Calculated properties

r2SCAN+rVV10 predicts that CaHfSe$_{6}$Y$_{2}$ in Pmn2$_{1}$ has a magnetic moment of 0.00 μB per atom.
derived from HSE06, and from the study of doping limits (r2SCAN+rVV10, against HSE06's band edges) gives LiTlMg2Zn4S8 in P-4 an energy difference between the n-type and p-type doping limits of 0.70 eV.
r2SCAN predicts that AlOsRe$_{4}$V$_{3}$W in I4/mmm has a formation energy per atom of -0.34 eV per atom.
r2SCAN+rVV10 gives Ti16N17 in P-1 a formation energy per atom of -1.99 eV per atom.
r2SCAN predicts that AuMo$_{2}$N in R$\bar{3}$m has a density of 12.55 g/cm3, an energy above the convex hull of competing phases of 96 meV/atom, a cohesive energy E$_{c}$ of 5.04 eV per atom and a density of states at the Fermi energy of 0.57 per eV per atom.
r2SCAN+rVV10 predicts that In4Se3 in Pnnm has a G-modulus of 18 GPa and an elastic modulus of 47 GPa. When In4Se3 (Pnnm) is measured, the Young's modulus is 47 GPa (ultrasonic pulse-echo).
r2SCAN+U+rVV10 predicts that the (100) surface plane of In$_{2}$O$_{11}$Ti$_{5}$ in P$\bar{1}$ has an E$_{surf}$ of 0.07 J m-2.
r2SCAN+rVV10 predicts that SrSnAs in P4/nmm has a Wulff-averaged surface energy of 0.49 J m-2, a Wulff area fraction of the main facet family of 64 %, a flatness of the equilibrium crystal shape of 1.13, an elongation of the Wulff shape of 1, a Wulff shape sphericity Ψ of 0.80 and a formation energy of a 5-nanometer particle of -0.771 eV per atom.
PBEsol gives the (10$\bar{1}$2) surface plane of LaNiZn in P$\bar{6}$2m (treated as non-magnetic) an E$_{surf}$ of 1.10 J m-2.
a learned potential gives SrMnGe in P4/nmm (pair: Ge Mn) an energy cost of the most favorable two-atom site exchange from a machine learning interatomic potential, in cells relaxed by that potential and not by DFT of 2.57 eV and a ΔE of the lowest-energy other atomic arrangement vs. the reference crystal by machine-learning force field (minimal cells, or any cell if clearly more stable than the reference, MLFF-relaxed and not DFT-relaxed) of 284 meV/atom.
r2SCAN+U predicts that a neutral O vacancy in Mg5Ni3Ta4O18 in P3 (O-rich) has a formation enthalpy of 6.07 eV.
r2SCAN gives sulfur trioxide trimer in R3m a magnetic moment of 0.00 μB per atom.
r2SCAN gives type-II clathrate silicon a formation energy per atom of 0.08 eV per atom.
r2SCAN gives the (111) surface plane of MnP-type palladium monosilicide an E$_{surf}$ of 1.28 J m-2.
r2SCAN gives Ti16Ru15Sb in R3m a highest magnetic moment on any atom of 1.21 Bohr magnetons and an energy advantage of parallel spin alignment over the best alternative arrangement of -16 meV per magnetic atom.
r2SCAN+rVV10 predicts that holmium orthovanadate in I4$_{1}$/amd has a CBM effective mass of 1.21 mₑ.